First-principles data

GaAlN2 [P3m1]; GGA-PBE; lowest optical phonon at the zone centre (negative if imaginary): 116.6 cm⁻¹; mean electronic relative permittivity: 5.170; long-wavelength refractive index (mean over directions): 2.274; birefringence (extraordinary less ordinary index): 0.040 [measured: Al0.5Ga0.5N (alloy, P63mc): electronic permittivity = 4.4 (film, in the basal plane, infrared ellipsometry)]